tetragonal CuLuSSe in I41md, no. 109 by PBE → hole mass (harmonic mean over directions) 0.716 m_e
KPd2O3 in R-3m, +0.5% biaxial strain in the (0001) plane by PET-OMat-S (machine-learned potential) → volume 17.4 Å³/atom; vs expt.: unstrained KPd2O3 (R-3m): volume = 16.66 Å³/atom (293 K, diffraction)
SnF4 in I4/mmm, +0.8% biaxial strain in the (001) plane by rev-vdW-DF2 → volume 13.6 Å³/atom; vs expt.: unstrained SnF4 (I4/mmm): volume = 13.01 Å³/atom (diffraction)
tetragonal OSZr in P4/nmm, no. 129 by LDA (remark: without LO-TO splitting) → highest zone-center phonon frequency 585 cm-1
monoclinic ordered Hf0.75Zr0.25O2 in C2/m, no. 12 by PET-OMAD-S+D3(BJ) (machine-learned potential) → volume 12.3 Å³/atom
rhombohedral MgPbSeTe in R3m, no. 160 by PBE → calculated smallest direct gap 0.944 eV
rhombohedral ordered Ge0.4Si0.6 in R3m, no. 160, (0001)-plane biaxial strain: +3% by PET-OMat-S (machine-learned potential) → energy relative to the unstrained cell 20.83 meV/atom, mean in-plane stress, positive in tension 4.847 GPa
monoclinic Ge2N4Si in P21/m, no. 11, (001)-plane biaxial strain: +1.5% by PET-OMAD-S (machine-learned potential) → energy relative to the unstrained cell 5.999 meV/atom, mean in-plane stress, positive in tension 5.370 GPa
L12 Pt3Mn in Pm-3m, spins ferromagnetic by PBE → density of states within about 0.4 eV of the Fermi level 0.815 states/eV per atom, spin polarisation near the Fermi level 29.45 %, largest spin moment on one atom 3.811 μB; vs expt.: Pt3Mn (Cu3Au type, Pm-3m): ordered moment = 3.64 μB (for Mn, ordered state)
t-O2Zr, (110)-plane biaxial strain: -0.75% by PBE → strain normal to the (110) plane 0.304 %
monoclinic Cd4Hg4S7Se in Pm, no. 6, (001)-plane biaxial strain: -0.5% by RPBE → energy relative to the unstrained cell 0.312 meV/atom, mean in-plane stress, positive in tension -0.365 GPa
tetragonal AlBi2Ga2N5 in I-4m2, no. 119 by PBEsol (remark: doubtful) → density of states at the Fermi level 0.155 states/eV per atom